Compound	Symmetry	System	Functional	Remark	Calculated largest spacing between adjacent energy levels near the Fermi level [eV]	Calculated HOMO-LUMO gap [eV]	lab value
rucklidgeite (PbBi₂Te₄)	-	Hᵢ⁰ defect, periodic cell with 28 atoms	rVV10	-	0.499	0.000	PbBi2Te4 (R-3m): band gap 0.23 eV (an indirect gap, at 17 K, by angle-resolved photoemission, on a single crystal)
trigonal Ga1 In1 N2	P3m1, No. 156	Inᵢ⁰ defect, periodic cell with 36 atoms	LDA	-	0.364	0.000	In0.5Ga0.5N (alloy, wurtzite, P63mc): band gap 1.75 eV (film, 295 K, optical absorption)
orthorhombic Pb3 S1 Se2	Immm, No. 71	V_Se⁰ defect, periodic cell with 30 atoms	r2SCAN	doubtful	0.522	0.522	-
trigonal Mo1 S1 Se1	P3m1, No. 156	V_S⁰ defect (site 2 of 4), periodic cell with 36 atoms	GFN1-xTB (tight binding)	doubtful: it relaxed to a cell whose proportions differ from the given one's by over 8%	0.369	0.369	Mo1 S1 Se1 (P3m1): optical gap 1.78 eV (film, 1 layer, 0 K, photoluminescence of the neutral exciton)
rhombohedral Li1 O6 Sb1 Sn2	R3, No. 146	In_Sn defect (site 1 of 2), 1 out of 6	RPBE	-	0.328	0.000	-
trigonal Al1 In1 N2	P3m1, No. 156	+1.5% biaxial strain in the (0001) plane, indexed on the ordered cell	PBE	-	0.922	0.922	Al0.5In0.5N (alloy, wurtzite, P63mc): optical gap 2.56 eV (film, sputtered on sapphire, degenerate n-type 10^20-10^21 cm-3, Burstein-Moss shifted)
trigonal Ga3 In1 S1 Se3	P3m1, No. 156	I_Se defect (site 1 of 3), 1 out of 12	LDA	doubtful: the moment doesn't fit the electron count, so bands are partly filled on this k-mesh	0.229	0.000	-
trigonal Ag4 Cl1 I3	P3m1, No. 156	-	LDA	-	0.835	0.835	-